DFT results

formula & space group & case & lab value & theory & result \\
\hline
TaNiRuIr & Pmmm, #47 & neutral V_Ta center, Ta-rich growth conditions & - & r2SCAN meta-GGA & formation energy 4.59 eV \\
Cu3Al(101) & I4/mmm, #139 & terminated by half a plane of Cu over Cu and Al & - & r2SCAN meta-GGA & surface energy 1.88 J/m2 \\
Na2Si2O5(10-2) & P2_1/c, #14 & terminated by Na over 2 O, from the bulk band edges & - & HSE06 hybrid DFT & electron affinity 1.17 eV \\
Sc6IrSb2(11-20) & P-62m, #189 & terminated by 2 Sc over IrSb2 and, on the other side, terminated by Sc over 2 Sc & - & r2SCAN meta-GGA & mean surface energy 1.08 J/m²; mean tensile surface stress averaged over directions 0.8 N/m \\
LiBa2Cu3O6(111) & Fmmm, #69 & terminated by half a plane of Cu over O & - & r2SCAN meta-GGA & filled surface states above valence top 0.35 eV; tensile surface stress averaged over directions -0.2 N/m \\
AlAs & - & Sn migration by the interstitial mechanism, zinc-blende, charge 0 & - & HSE06 hybrid DFT & migration barrier (in all three dimensions) 0.87 eV \\
hexagonal GaTe & P6_3/mmc, #194 & - & GaTe (P63/mmc): smallest direct gap 1.45 eV (film, optical transmission) & r2SCAN+rVV10 & calculated least direct gap with spin-orbit coupling 1.06 eV \\
Mg2ZnO3 & Cmc2_1, #36 & V_Mg center & - & HSE06 hybrid DFT & transition level above valence band (-1/-2) 2.12 eV; transition level below conduction band (-1/-2) 2.18 eV \\